compound  symmetry  case  method  average volume per atom [Å3/atom]  experiment
ordered Hf0.5Zr0.5SSe  P3m1  biaxially strained by -1.2% in the (0001) plane  DFT-LDA  22  -
ordered Ga0.4Al0.6As0.6Sb0.4  R3m  biaxially strained by +1% in the (11-20) plane  SevenNet-l3i5 (machine-learned potential)  27  -
W4HfCN4  R3m  -  r2SCAN meta-GGA  11  -
gamma-Ge3N4  -  biaxially strained by -0.75% in the (001) plane  DFT (PBEsol)  10  -
CdZnO2  P-4m2  +0.5% biaxial strain in the (100) plane  r2SCAN meta-GGA  14  -
LiOsCa2O6  Fm-3m  external pressure of 3 GPa  DFT (PBE)  11  -
SbAgSn2Al2  P-6m2  external pressure of 3 GPa  PBE+D3  22  -
CaCd2As2  P-3m1  -  PET-OMat-S (machine-learned potential)  25  volume = 23.99 Å³/atom (diffraction)